Relaxed structures from a DFT study of Gd on Li's site in LiNbO3 (R3c)

They can include metastable forms and reference structures, such as a clean host or a free molecule. Learned potentials proposed many of the starting structures, and made any amorphous part.

A periodic cell (GdLi15Nb16O48, charge +1, net moment 1 μB), relaxed in DD-RSH-CAM with forces of up to 0.15 eV/Å left:
80
Lattice="-5.1376 -8.8986 0 -10.2753 0 0 -5.1376 -2.9662 -9.2559" pbc="T T T"
Li -10.259 -3.02 -9.244
Nb -17.864 -10.346 -8.538
Nb -12.918 -10.292 -8.543
Nb -15.448 -6.033 -8.538
Nb -10.253 -5.963 -8.527
O -9.309 -10.664 -7.805
O -14.857 -4.401 -7.799
O -6.667 -2.727 -7.788
O -14.505 -10.581 -7.617
O -17.318 -8.862 -7.596
O -12.264 -8.841 -7.597
O -14.421 -7.251 -7.612
O -9.25 -7.244 -7.615
O -11.896 -6.158 -7.646
O -6.766 -6.192 -7.613
O -9.659 -4.414 -7.635
O -11.822 -2.78 -7.633
Li -10.265 -8.932 -7.037
Li -12.857 -4.46 -7.036
Li -7.698 -4.437 -7.046
Li -15.399 -8.908 -6.89
Nb -5.138 -2.962 -6.288
Nb -12.831 -7.408 -6.209
Nb -7.703 -7.423 -6.186
Nb -10.261 -2.966 -6.228
O -10.859 -10.329 -5.429
O -13.494 -5.88 -5.352
O -6.168 -4.233 -5.42
O -13.802 -3.212 -5.423
O -16.032 -10.371 -5.315
O -13.805 -8.662 -5.261
O -8.686 -8.742 -5.328
O -16.369 -7.633 -5.257
O -11.19 -7.619 -5.322
O -8.333 -5.896 -5.321
O -11.287 -4.279 -5.324
O -8.643 -3.167 -5.338
Li -12.766 -10.366 -4.703
Li -10.266 -5.92 -4.69
Li -5.161 -5.871 -4.722
Li -12.857 -1.562 -4.701
Nb -10.277 -8.862 -3.957
Nb -12.799 -4.464 -3.98
Nb -7.728 -4.458 -3.952
Nb -15.404 -8.946 -3.93
O -11.877 -9.167 -3.097
O -6.69 -5.69 -3.079
O -4.214 -4.669 -3.064
O -12.291 -2.931 -3.094
O -7.062 -2.916 -3.054
O -9.653 -7.389 -3.02
O -11.852 -5.744 -3.026
O -9.329 -4.669 -3.032
O -4.155 -1.315 -3.042
O -9.308 -1.262 -2.868
O -6.736 -9.12 -2.755
O -14.859 -7.439 -2.716
Li -12.848 -7.493 -2.335
Li -7.641 -7.373 -2.317
Li -5.119 -2.99 -2.349
Li -10.358 -2.943 -2.334
Nb -5.048 -5.815 -1.685
Nb -2.707 -1.468 -1.671
Nb -10.281 -5.927 -1.634
Nb -7.593 -1.59 -1.647
O -13.243 -8.848 -0.768
O -11.266 -7.205 -0.701
O -6.299 -6.998 -0.696
O -8.702 -6.132 -0.686
O -10.891 -4.441 -0.701
O -5.764 -4.345 -0.712
O -3.614 -2.817 -0.703
O -8.682 -2.741 -0.688
O -11.325 -1.913 -0.737
O -6.021 -1.704 -0.71
O -8.337 -8.889 -0.65
O -13.814 -6.13 -0.648
Gd -15.43 -8.872 -0.524
Li -7.639 -4.423 -0.019
Li -2.602 -4.403 -0.001

A periodic cell (GdLi15Nb16O48, charge +1, net moment 1 μB), relaxed in DD-RSH-CAM with forces of up to 0.15 eV/Å left:
80
Lattice="-5.1376 -8.8986 0 -10.2753 0 0 -5.1376 -2.9662 -9.2559" pbc="T T T"
Li -10.22 -3.025 -9.234
Nb -17.861 -10.343 -8.548
Nb -12.901 -10.278 -8.546
Nb -15.453 -6.042 -8.542
Nb -10.308 -6.002 -8.539
O -9.309 -10.664 -7.796
O -14.863 -4.403 -7.797
O -6.674 -2.731 -7.768
O -14.513 -10.586 -7.648
O -17.326 -8.851 -7.616
O -12.26 -8.841 -7.587
O -14.426 -7.252 -7.617
O -9.257 -7.235 -7.619
O -6.772 -6.181 -7.626
O -11.925 -6.149 -7.605
O -9.677 -4.4 -7.648
O -11.835 -2.769 -7.631
Li -10.254 -8.93 -7.026
Li -12.863 -4.443 -7.018
Li -7.721 -4.427 -7.047
Li -15.405 -8.921 -6.883
Nb -5.137 -2.963 -6.277
Nb -12.836 -7.395 -6.202
Nb -7.705 -7.411 -6.193
Nb -10.249 -2.992 -6.248
O -10.858 -10.329 -5.425
O -13.489 -5.884 -5.35
O -6.16 -4.24 -5.414
O -13.788 -3.207 -5.433
O -16.002 -10.358 -5.31
O -13.847 -8.68 -5.28
O -8.697 -8.732 -5.34
O -16.373 -7.635 -5.286
O -11.211 -7.623 -5.309
O -8.336 -5.893 -5.318
O -11.277 -4.262 -5.341
O -8.629 -3.179 -5.346
Li -12.783 -10.368 -4.691
Li -10.282 -5.911 -4.679
Li -5.157 -5.875 -4.703
Li -12.828 -1.54 -4.698
Nb -10.27 -8.867 -3.955
Nb -7.722 -4.456 -3.954
Nb -12.825 -4.447 -3.968
Nb -15.397 -8.924 -3.906
O -11.875 -9.17 -3.098
O -6.675 -5.701 -3.084
O -4.195 -4.63 -3.11
O -12.26 -2.903 -3.096
O -7.059 -2.92 -3.054
O -4.14 -1.317 -3.052
O -9.657 -7.39 -3.021
O -11.84 -5.73 -3.035
O -9.318 -4.671 -3.031
O -6.704 -9.114 -2.886
O -14.816 -7.478 -2.873
O -9.297 -1.276 -2.905
Li -12.819 -7.479 -2.327
Li -7.648 -7.379 -2.319
Li -5.131 -3.001 -2.34
Li -10.348 -2.945 -2.343
Nb -5.066 -5.811 -1.693
Nb -2.716 -1.528 -1.664
Nb -10.287 -5.923 -1.64
Nb -7.586 -1.586 -1.645
O -13.258 -8.847 -0.785
O -11.305 -1.893 -0.766
O -8.294 -8.909 -0.699
O -11.273 -7.209 -0.713
O -6.34 -7.029 -0.699
O -13.816 -6.161 -0.679
O -8.72 -6.129 -0.681
O -10.898 -4.431 -0.709
O -3.598 -2.827 -0.711
O -8.682 -2.734 -0.69
O -6.017 -1.682 -0.711
O -5.787 -4.293 -0.645
Gd -15.433 -8.853 -0.441
Li -7.659 -4.408 -0.012
Li -2.624 -4.444 -0.003
